Simulation summary

* SmSF (No. 129), at 4 GPa: r²SCAN magnetization M 1.67 μB/atom
* TaCo2Al (No. 225), (110) plane strained biaxially by -2%: r²SCAN magnetization M 0.50 μB/atom; vs measured: unstrained TaCo2Al (Fm-3m): saturation moment per atom 0.375 μB
* TiVO3 (R3c): ωB97X magnetization M 0.00 μB/atom
* SmHfSi (No. 139): GGA-PBEsol magnetization M 2.09 μB/atom
* WCr2PtC (No. 123), same cell size and shape as WCr2PtN: r²SCAN magnetization M 0.00 μB/atom
* EuCuSCl (No. 129): HSE magnetization M 1.75 μB/atom
* monoclinic nickel tungsten oxide, +4.5% uniaxial deformation along [010], cell otherwise fixed: WC magnetization M 0.33 μB/atom
* C14H16Cu2N8S4 (No. 2), at 0.5 GPa: LDA magnetization M 0.05 μB/atom
* CrWN2 (No. 8): TM magnetization M 0.00 μB/atom
* Ta5WFe4 (P4/mmm), at 3 GPa: HISS magnetization M 0.42 μB/atom
* CrPt2Zn (No. 123): HSE magnetization M 0.00 μB/atom
* URh2Pb2 (No. 139): rVV10 magnetization M 0.00 μB/atom
* Co3Pt (No. 187): WC magnetization M 1.35 μB/atom
* SmCoGe (No. 129), same cell size and shape as SmCoSi: r²SCAN magnetization M 2.05 μB/atom
* MnFe2Al (No. 216): r2SCAN+SOC (remark: not the ground state) magnetization M 2.02 μB/atom; vs measured: MnFe2Al (Fm-3m): saturation moment per atom 0.395 μB (magnetization)
* RuCoNiCu2Al5 (Amm2), -2.4% uniaxial strain along [001]: r²SCAN magnetization M 0.05 μB/atom
* CrPd4Au3 (No. 139): r²SCAN magnetization M 0.47 μB/atom
* BaSmGe2 (No. 63): HSE magnetization M 1.52 μB/atom
* Co7NiGe4 (No. 12): GGA-PBEsol magnetization M 0.20 μB/atom
* WCoPt6 (Fmmm): GGA-PBEsol magnetization M 0.26 μB/atom
* Co4NiAl3 (No. 99), strained +2.25% in shear between [001] and [100]: GGA-PBEsol magnetization M 0.60 μB/atom
* CrMn2Pt (No. 225), same cell size and shape as CrMn2Co: rSCAN (remark: doubtful) magnetization M 1.43 μB/atom
* TaRhCoZn (No. 216), +3.6% (110) biaxial strain, out-of-plane dimension fixed: TM magnetization M 0.25 μB/atom
* V2TiS4Se2 (No. 156), same cell size and shape as V2CrS4Se2: LDA magnetization M 0.14 μB/atom